Computed values

According to GGA-PBEsol, In₃AlSbAs₃ (R3m) has an a-axis lattice constant of 8.607 angstrom, a unit-cell edge length c of 10.59 angstrom, a ρ_calc of 5.262 g/cm^3 and an average nearest-neighbor distance of 2.571 angstrom.
According to GGA-PBEsol, In2SbAs (F-43m) has a ρ_calc of 5.687 g/cm^3, an average nearest-neighbor distance of 2.688 angstrom and an a-axis lattice constant of 12.58 angstrom.
At the GGA-PBE level, GaAlP2 (P3m1) shows an effective mass of electrons of 0.35 mₑ.
At the GGA-PBEsol level, Ga₃In₂PAs₄ (R3m) (at 4 GPa) shows a calculated energy gap of 0.22 eV.
According to SevenNet-0 (machine-learned potential), Sn₃Mg (Cmmm) has a B_0 of 41 GPa.
According to rSCAN, SrC2-II (C2/c) (-1% uniaxial strain along [001]) (remark: doubtful) has a harmonic average of the effective mass of holes over crystal directions of 3.041 mₑ.
According to TPSS, lithium orthoarsenate (Pmn2₁) has a calculated energy gap of 4.67 eV.
At the r²SCAN level, LuAlZr2O7 (Imma) shows a volume of 12.0 Å³/atom.
According to PBE+U, CoK₂Ge₂O₆ (C222₁) has an a-axis lattice constant of 6.542 angstrom, a lattice constant b of 9.996 angstrom and a unit-cell edge length c of 10.95 angstrom.
At the MACE-MPA-0 (machine-learned potential) level, Ta₂Mo₂CN₃ (P3m1) shows a softest optical mode frequency at q = 0 (negative if unstable) of 57.55 cm-1.
According to PBE+U, CrMn₅O₈ (P1) has an a-axis lattice constant of 5.923 angstrom, a lattice constant b of 5.952 angstrom and a unit-cell edge length c of 6.184 angstrom.
At the PET-MAD-S 1.6 (machine-learned potential) level, Pb₂Si₃Ge₅ (I4̄m2) shows an E_f of 0.16 eV per atom.
At the MACE-MPA-0 (machine-learned potential) level, NiMgF₄ (Cmmm) shows a volume of 11.4 Å³/atom.
According to GW (G0W0 from PBE), ZnMgO₂ (R3m) (+1.6% biaxial strain in the (0001) plane) has a calculated energy gap of 3.28 eV. When ZnMgO2 (alloy, P63mc) is measured, the band gap is 4.5 eV (film).
According to GGA-PBEsol, Nb₂TiHfN₄ (P2/m) (+1% uniaxial strain along [001], other dimensions held) has a density of states within about 0.2 eV of the Fermi energy of 0.396 states/eV per atom, an elastic strain energy of 1.574 meV/atom and a uniaxial stress σ (positive in tension) of 5.072 GPa.
At the PBE+U level, Mn₇Ca₂F₁₈ (P1̄) shows an a-axis lattice constant of 7.025 angstrom, a lattice constant b of 7.309 angstrom and a unit-cell edge length c of 8.072 angstrom.
At the GGA-PBEsol level, Ti3AlO6 (R3) (on the lattice of Ti3GaO6) shows an average nearest-neighbor distance of 1.959 angstrom and a ⟨d⟩ from the Al site to its 6 NNs of 1.942 angstrom.
At the MACE-MPA-0 (machine-learned potential) level, InCuPd (P3m1) shows an E_f of -0.22 eV per atom.
At the GGA-PBE level, hexagonal zinc telluride (P6₃mc) shows a second-order elastic constant C33 of 89.96 GPa and a second-order elastic constant C44 of 18.59 GPa.
According to r²SCAN, Pd3P (Pnma) (+1.6% uniaxial strain along [010]) has an a-axis lattice constant of 5.935 angstrom, a lattice constant b of 7.603 angstrom, a unit-cell edge length c of 5.239 angstrom, a ρ_calc of 9.841 g/cm^3, an average nearest-neighbor distance of 2.316 angstrom and a d_min(Pd–first shell) of 2.304 angstrom. Experimentally, Pd3P (Pnma) has a = 5.971, b = 7.445, c = 5.166 Å (diffraction, on the paper's own axes). Experimentally, unstrained Pd3P (Pnma) has a density of 10.275 g/cm³ (x-ray).
According to r²SCAN, SnNaP (P6₃mc) (+3% biaxial strain in the (10-10) plane) has a volume of 26.8 Å³/atom.
According to GGA-PBEsol, GaInNSb (R3m) has a density of states within about 0.2 eV of the Fermi energy of 0.241 states/eV per atom.
According to GGA-PBE, Nb₂WHfO₈ (Pmmm) has an E_f of -2.48 eV per atom.
According to GGA-PBEsol, zinc-blende BP (F-43m) (+1.2% biaxial strain in the (110) plane) (remark: without LO-TO splitting) has a maximum zone-center phonon frequency (no LO-TO splitting) of 801 cm-1. Experimentally, unstrained BP (zinc blende, F-43m) has a highest zone-centre phonon of 794 cm⁻¹ (300 K, Raman scattering).
According to PBE+D3(BJ), ZrCdO₂Br₂ (P4mm) (remark: doubtful) has a harmonic average of the effective mass of holes over crystal directions of 1.555 mₑ.
According to GGA-PBEsol, Sn₃TiS₄Te₄ (R3m) (-2.4% biaxial strain in the (0001) plane) has a strain perpendicular to the (0001) plane of 1.283 %.
According to GGA-PBE, W2IrNi (Pmm2) has a volume of 14.4 Å³/atom.
According to GGA-PBEsol, rhombohedral tetraaluminium tricarbide (+4.5% biaxial strain in the (11-20) plane, other dimensions held) (remark: without LO-TO splitting) has a maximum zone-center phonon frequency (no LO-TO splitting) of 744 cm-1. Experiment gives Al4C3 (R-3m) a highest zone-centre phonon of 864 cm⁻¹ (the highest of six Raman-active modes, at room temperature, by Raman spectroscopy, on a powder).
At the GGA-PBE level, SnGeC2O8 (Cmm2) (on the lattice of SnGeSi2O8) shows an average nearest-neighbor distance of 1.462 angstrom and a ⟨d⟩ from the C site to its 6 NNs of 1.869 angstrom.
According to mBJ, SnGeS₄ (I4̄) (+2.4% uniaxial strain along [100]) has an effective mass of electrons of 0.57 mₑ.
According to TPSS, Mn₂LaGe₂ (I4/mmm) has a density of states within about 0.2 eV of the Fermi energy of 0.644 states/eV per atom, a near-E_F spin polarization of -40.03 % and a highest spin moment of any atom of 2.287 μB. In the lab, Mn2LaGe2 (I4/mmm) shows an ordered moment of 3 μB (for Mn, 2 K, neutron diffraction).
According to WC, bismuth scandium oxide (R3c) (on the lattice of BiFeO3) has a calculated E_g (direct) of 3.052 eV.